First-principles data

At the GGA-PBEsol level, Pt4Au3 (space group R3, rhombohedral) shows a DOS near EF (about ±0.2 eV) of 0.916 states/eV per atom. At the GGA-PBEsol level, Cu4Al (space group P213) (+3% biaxial strain in the (001) plane) (remark: doubtful) shows an extinction coefficient k at 589 nm of 4.157. According to SCAN+rVV10, silver gallium sulfide (AgGaS2) (space group P3m1, trigonal) has an atomic volume of 18.5 Å³/atom. As measured, AgGaS2 (I-42d) has a volume of 21.30 Å³/atom (diffraction). At the WC level, strontium peroxide (SrO2) (space group I4/mmm, tetragonal) (at 12 GPa) shows a calculated E_gap of 2.63 eV. According to HSE, BAl3AsSb3 (space group P3m1) has a calculated E_gap of 0.00 eV. At the SG4 level, TiPtS2Se2 (space group Pm, monoclinic) (remark: doubtful: it includes the strain energy of another functional's geometry) shows a formation energy per atom of -0.74 eV per atom. At the PET-MAD-S 1.6 (machine-learned potential) level, SrNbF6 (space group Fm-3m, cubic) (remark: without LO-TO splitting) shows a highest optical phonon frequency at Γ of 608 cm-1. According to GGA-PBEsol, Hf2OsSi2 (space group C2/m, monoclinic) has a formation energy per atom of -0.84 eV per atom. At the HSE level, Ga3Al5P7As (space group R3m, rhombohedral) (-1.5% (0001) biaxial strain) shows a unit-cell parameter a of 3.823 Å, a c of 76.63 Å, a ρ_calc of 3.266 g/cm^3, a nearest-neighbor distance averaged over all atoms of 2.353 Å, a min. Ga–1NN distance of 2.350 Å and a distance from gallium to the furthest atom in its first coordination sphere of 2.365 Å. At the r2SCAN+D3(BJ)-ATM level, Sc2V3Rh (space group R-3m, rhombohedral) shows a formation energy per atom of -0.19 eV per atom. According to r²SCAN, AgH (space group P63mc) has a softest optical mode frequency at q = 0 (negative if unstable) of 51.67 cm-1. According to GGA-PBEsol, LiZnCdGaSe4 (space group I-4) (+2.25% biaxial strain in the (110) plane) has a calculated direct band gap of 1.288 eV. According to HSE, Ge2As2Te5 (space group P-3m1, trigonal) (under uniaxial strain of +1% in the [0001] direction) has a calculated direct band gap of 0.649 eV. According to rev-vdW-DF2, ScSb3Se4Te2 (space group Cm, monoclinic) (under uniaxial strain of -3% in the [010] direction) has a conduction-band effective mass of 0.29 m0. At the BEEF-vdW level, Au2Te2Se (space group C2/m, monoclinic) (remark: doubtful: the cells may differ in a second way, such as a distortion that only some of them made, so their differences needn't come from the stated change) shows an atomic volume of 25.1 Å³/atom. At the PET-OMat-S (machine-learned potential) level, Nb4Si3 (space group I4/mmm, tetragonal) shows a softest optical mode frequency at q = 0 (negative if unstable) of 81.64 cm-1. According to GGA-PBEsol, HfZr3Ti3In (space group P3m1) has a DOS near EF (about ±0.4 eV) of 1.135 states/eV per atom. At the WC level, LuScCu2O2Se2 (space group P4mm, tetragonal) (at 20 GPa) shows a calculated E_gap of 1.58 eV. At the PBEsol+DMFT level, FePd5Sb (space group P4/mmm, tetragonal) (under uniaxial strain of -2.25% in the [110] direction) shows a maximum PM-phase persistent d-shell moment of 3.052 μB and a largest unscreened (instantaneous) d-shell local moment of 3.146 μB. At the evGW@r2SCAN level, Mo3WO12 (space group Cm) (+3% biaxial strain in the (001) plane) shows a calculated direct band gap of 4.308 eV. According to DFT-LDA, MoCuAl2 (space group P4/mmm, tetragonal) (+1.2% (100) biaxial strain) has an atomic volume of 13.6 Å³/atom. At the HSE level, Y2GaAl4Si (space group Amm2, orthorhombic) (+1.5% (001) biaxial strain) shows an atomic volume of 19.2 Å³/atom. At the SevenNet-l3i5 (machine-learned potential) level, MgPb3S3Se (space group R3m) shows an atomic volume of 25.4 Å³/atom. At the PBEsol+D3(BJ) level, CdHg2ZnTe4 (space group I-4, tetragonal) (+1.6% (001) biaxial strain) shows a calculated E_gap of 0.00 eV.